Calculated properties

1. As2 Li1 O7 Sc1 [C2], under uniaxial strain of -2.4% in the [100] direction: PBEsol (remark: doubtful) hole mass (harmonic mean over directions) 1.671 m_e
2. HfWS5 [I4mm], at 1 GPa: PBE change in volume -1.989 %
3. cubic perovskite YAlO3 [Pm-3m]: r²SCAN formation energy -3.53 eV/atom [observed: YAlO3 (perovskite, Pnma): formation enthalpy -1813.4 kJ/mol (298 K)]
4. Ge1 O4 Si1 [Cmmm], (001) in-plane biaxial strain of +1.5%, no out-of-plane cell relaxation: PBE0@PBE theoretical band gap 4.94 eV
5. S2 Se1 Sn3 [P-3m1], at the lattice parameters of Pb3S2Se: PBEsol shear modulus (Hill average) 28.59 GPa, Young's modulus (Hill average) 69.90 GPa, elastic constant C11 78.11 GPa, elastic constant C12 20.33 GPa, elastic constant C13 28.18 GPa, elastic constant C33 68.33 GPa
6. Hf2 O8 Ti1 Zr1 [P-42m], under uniaxial strain of +0.8% in the [100] direction: PBE theoretical smallest direct gap 3.365 eV
7. SnSi2O6 [C2], -1% uniaxial strain along [100]: PBE volume 14.8 Å³/atom
8. Al3 N8 Sc5 [R-3m]: SevenNet-l3i5+D3(BJ) (machine-learned potential) elastic constant C44 117.5 GPa, Poisson's ratio (Hill average) 0.268, longitudinal speed of sound in a polycrystal 9.318 km/s, transverse speed of sound in a polycrystal 5.244 km/s, elastic Debye temperature 804.9 K
9. Nb3 Re1 S4 Se4 [P3m1], ε_biax = +2% in the (0001) plane: r²SCAN+D3(BJ) volume 21.0 Å³/atom
10. Ge1 Sb2 Se2 Te2, two-dimensional crystal, uniaxial strain of +2% in the sheet plane, transverse to the shortest primitive vector, no Poisson relaxation: rVV10 (remark: doubtful: the gap is so narrow that the bands may be inverted) electron effective mass 0.10 m_e
11. beta-tin selenide, ε_biax = -1.5% in the (010) plane: LAK (remark: doubtful: the gap is so narrow that the bands may be inverted) electron effective mass 0.21 m_e
12. Ba2 O9 Pb1 Sn3 [P4/mmm], under uniaxial strain of +3% in the [100] direction: r²SCAN lattice constant c 12.26 Å, density 7.667 g/cm³, mean distance to the nearest neighbour 2.225 Å, shortest distance from O to its first shell of neighbours 2.018 Å, longest distance from O to its first shell of neighbours 2.121 Å, mean transverse strain -0.692 %
13. Ba1 Hf2 O6 Sr1 [P4/mmm], under 4.5 GPa pressure: HSE06 (remark: doubtful: the pseudopotential, basis or grid may have caused an error) theoretical smallest direct gap 4.950 eV
14. Hf1 S1 Te1, two-dimensional crystal: PBEsol work function 5.27 eV
15. In1 O6 Sc1 Zn3 [R3m]: PBEsol density 5.497 g/cm³, mean distance to the nearest neighbour 1.991 Å, lattice constant a 3.356 Å, lattice constant c 41.99 Å, mean distance from the Sc site to its 5 nearest neighbours 2.012 Å
16. Al4 As5 Ga4 P3 [Pm], under uniaxial strain of +0.8% in the [010] direction: PBEsol lattice constant a 6.804 Å, lattice constant b 3.972 Å, lattice constant c 12.95 Å, density 4.054 g/cm³, mean distance to the nearest neighbour 2.399 Å, shortest distance from P to its first shell of neighbours 2.364 Å
17. B1 strontium selenide, under uniaxial strain of -1.2% in the [001] direction: PBE+D3(BJ) theoretical smallest direct gap 2.718 eV [observed: unstrained SrSe (NaCl structure, Fm-3m): smallest direct gap 4.47 eV (2 K, at X)]
18. silver(II) oxide (AgO) [P42/mmc]: PBE density of states within about 0.2 eV of the Fermi level 0.449 states/eV per atom, mean Fermi velocity 3.526 10⁵ m/s
19. O9 Pb3 Ti2 Zr1 [Pmm2], ε_biax = -1.5% in the (010) plane: PBEsol energy relative to the unstrained cell 3.960 meV/atom, mean in-plane stress, positive in tension -2.982 GPa
20. In1 Mo4 S8 [F-43m]: MACE-MPA-0 (machine-learned potential) (remark: without LO-TO splitting) highest zone-center phonon 413 cm-1
21. PtCu6 [R-3m], -1% biaxial strain in the (0001) plane: r²SCAN volume 12.1 Å³/atom
22. Mo1 S4 Se4 W3 [Cm]: PBE+D3(BJ) volume 18.6 Å³/atom
23. Cd1 Se6 Si1 W6 [P-6]: PBE theoretical band gap 0.00 eV
24. HZO (HfZrO4) [P-4m2], under uniaxial strain of -1% in the [001] direction: MACE-MPA-0+D3(BJ) (machine-learned potential) volume 11.2 Å³/atom
25. rubidium hexafluoroantimonate (RbSbF6) [R-3]: GW (G₀W₀@PBE) theoretical smallest direct gap 9.781 eV
26. Cr5NiTe6 [P-3m1]: PET-OMat-S (machine-learned potential) bulk modulus 49 GPa
27. C1 N1 Ti1 V1 [P4/mmm]: PBEsol elastic constant C13 135.2 GPa, elastic constant C33 696.6 GPa, elastic constant C44 196.5 GPa, Poisson's ratio (Hill average) 0.222, longitudinal speed of sound in a polycrystal 10.12 km/s, transverse speed of sound in a polycrystal 6.050 km/s
28. Ag3AsS3 [R3c]: PBEsol formation energy -0.09 eV/atom [observed: formation enthalpy -111 kJ/mol (by high-temperature calorimetry)]
29. Br1 P1 V2 [Amm2]: PBE magnetic moment 0.00 μB/atom
30. Al1 As3 Ga1 In1 [P3m1]: PBE (remark: doubtful) elastic constant C44 29.74 GPa, Poisson's ratio (Hill average) 0.257, Vickers hardness (empirical estimate) 4.823 GPa, longitudinal speed of sound in a polycrystal 4.567 km/s, transverse speed of sound in a polycrystal 2.613 km/s, elastic Debye temperature 292.5 K
31. silver indium telluride (AgInTe2) [P-4m2], under 1 GPa pressure: PBE lattice constant a 4.567 Å, lattice constant c 6.548 Å, density 5.810 g/cm³, mean distance to the nearest neighbour 2.792 Å [observed: AgInTe2 (chalcopyrite, I-42d) at ambient pressure: density 6.12 g/cm³ (X-ray)]
32. Fe2 Mn2 Ni3 Pd1 [Pmmm], under uniaxial strain of -0.75% in the [010] direction: MACE-MPA-0 (machine-learned potential) energy relative to the unstrained cell 0.247 meV/atom, uniaxial stress, positive in tension -0.858 GPa